Calculated properties

In4P3Sb (space group Amm2) / SevenNet-l3i5 (machine-learned potential) (remark: without LO-TO splitting) / highest zone-center phonon: 313 cm⁻¹
Fe2PdNi (space group P4/mmm, no. 123) / EAM (force field) (remark: doubtful: it relaxed to a cell whose proportions differ from the given one's by over 8%; without LO-TO splitting) / highest zone-center phonon: 268 cm⁻¹
rock salt LiCl, +4.5% equibiaxial strain in (110) / PBEsol (remark: without LO-TO splitting) / highest zone-center phonon: 188 cm⁻¹; vs measured: LiCl (Fm-3m): highest zone-centre phonon 201 cm⁻¹ (film, far-infrared transmission)
ZnAl2HfO6 (space group P-3m1, no. 164) / PBE+D3(BJ) (remark: without LO-TO splitting) / highest zone-center phonon: 931 cm⁻¹
BaSnO2 (space group P4mm, no. 99) / LDA (remark: without LO-TO splitting) / highest zone-center phonon: 333 cm⁻¹
ZnO (space group F-43m, no. 216), +1.5% equibiaxial strain in (111) / rigid-ion Morse (force field) (remark: without LO-TO splitting) / highest zone-center phonon: 452 cm⁻¹; vs measured: unstrained ZnO (P63mc): highest zone-centre phonon 551.7 cm⁻¹ (single crystal, 10 K, inelastic neutron scattering)
SiGe (space group R3m, no. 160), -0.5% equibiaxial strain in (0001) / GFN1-xTB (tight binding) (remark: without LO-TO splitting) / highest zone-center phonon: 418 cm⁻¹; vs measured: Si0.5Ge0.5 (diamond-type random alloy, Fd-3m): highest zone-centre phonon 490 cm⁻¹ (film, 300 K, Raman scattering)
GaH2F (space group P4/mmm, no. 123) / PET-MAD-S 1.6 (machine-learned potential) (remark: without LO-TO splitting) / highest zone-center phonon: 1717 cm⁻¹
HfSiC2 (space group P63mc, no. 186) / PET-MAD-S 1.6+D3(BJ) (machine-learned potential) (remark: without LO-TO splitting) / highest zone-center phonon: 898 cm⁻¹
MoS2, sheet, +3% uniaxial strain along a shortest lattice vector / PET-OMat-S (machine-learned potential) (remark: without LO-TO splitting) / highest zone-center phonon: 455 cm⁻¹
Ge3Si (space group R3m, no. 160), +1.2% shear, axes [0001] and [11-20] / Tersoff (force field) (remark: without LO-TO splitting) / highest zone-center phonon: 429 cm⁻¹
TaNbC2 (space group Pmma, no. 51) / SevenNet-l3i5 (machine-learned potential) (remark: without LO-TO splitting) / highest zone-center phonon: 737 cm⁻¹
rutile HfO2 (space group P42/mnm, no. 136) / PBE (remark: doubtful; without LO-TO splitting) / highest zone-center phonon: 778 cm⁻¹; vs measured: HfO2 (P21/c): highest zone-centre phonon 773 cm⁻¹ (Raman scattering)
RbAgF3 (space group Pm-3m, no. 221) / SevenNet-0 (machine-learned potential) (remark: without LO-TO splitting) / highest zone-center phonon: 329 cm⁻¹; vs measured: RbAgF3 (tetragonal distorted perovskite, I4/mcm): highest zone-centre phonon 477 cm⁻¹ (powder, 300 K, Raman)
rhombohedral Al4C3 (space group R-3m) / SevenNet-l3i5 (machine-learned potential) (remark: without LO-TO splitting) / highest zone-center phonon: 824 cm⁻¹; vs measured: highest zone-centre phonon 864 cm⁻¹ (the highest of six Raman-active modes, at room temperature, by Raman spectroscopy, on a powder)
TiAgAl (space group P3m1, no. 156) / EAM (force field) (remark: without LO-TO splitting) / highest zone-center phonon: 244 cm⁻¹
Ta2MoOs (space group Fm-3m, no. 225), +3% equibiaxial strain in (001) / SevenNet-l3i5 (machine-learned potential) (remark: without LO-TO splitting) / highest zone-center phonon: 138 cm⁻¹
CoZnO2 (space group Cm, no. 8) / rigid-ion Morse (force field) (remark: without LO-TO splitting) / highest zone-center phonon: 648 cm⁻¹
TiTaC2 (space group P4/mmm, no. 123) / PBEsol (remark: without LO-TO splitting) / highest zone-center phonon: 641 cm⁻¹
Hf4Nb (space group P-3m1, no. 164) / PET-OMat-S (machine-learned potential) (remark: without LO-TO splitting) / highest zone-center phonon: 186 cm⁻¹
Hf2NbCN2 (space group P-3m1, no. 164) / SevenNet-0 (machine-learned potential) (remark: without LO-TO splitting) / highest zone-center phonon: 552 cm⁻¹
rock-salt TiN (space group Fm-3m), -1.5% biaxial strain in the (001) plane / MEAM (force field) (remark: without LO-TO splitting) / highest zone-center phonon: 513 cm⁻¹
HgZnSe2 (space group P3m1, no. 156) / LDA (remark: without LO-TO splitting) / highest zone-center phonon: 218 cm⁻¹
YAlN2 (space group R-3m) / PET-MAD-S 1.6+D3(BJ) (machine-learned potential) (remark: without LO-TO splitting) / highest zone-center phonon: 681 cm⁻¹
AgInPCl (space group P3m1, no. 156), +3% equibiaxial strain in (10-10) / PBE (remark: without LO-TO splitting) / highest zone-center phonon: 310 cm⁻¹
ScAlN2 (space group P4/mmm, no. 123) / PBE (remark: without LO-TO splitting) / highest zone-center phonon: 631 cm⁻¹
hcp Ag / SCC-DFTB (tight binding) (remark: without LO-TO splitting) / highest zone-center phonon: 106 cm⁻¹
Co2PAs (space group P-6m2, no. 187) / PET-OMat-S (machine-learned potential) (remark: without LO-TO splitting) / highest zone-center phonon: 321 cm⁻¹
Ru2CoNi (space group P2/m, no. 10) / SevenNet-l3i5 (machine-learned potential) (remark: without LO-TO splitting) / highest zone-center phonon: 282 cm⁻¹
MnS (space group Fm-3m) / PBEsol (remark: without LO-TO splitting) / highest zone-center phonon: 256 cm⁻¹; vs measured: MnS (rock salt, Fm-3m): highest zone-centre phonon 185 cm⁻¹ (infrared reflectance)
ZrTi3Si3Ge (space group Pm, no. 6) / PET-OMat-S (machine-learned potential) (remark: without LO-TO splitting) / highest zone-center phonon: 420 cm⁻¹
wurtzite InAs / LDA (remark: without LO-TO splitting) / highest zone-center phonon: 220 cm⁻¹; vs measured: InAs (P63mc): highest zone-centre phonon 217.2 cm⁻¹ (nanostructure, 78 K, Raman scattering)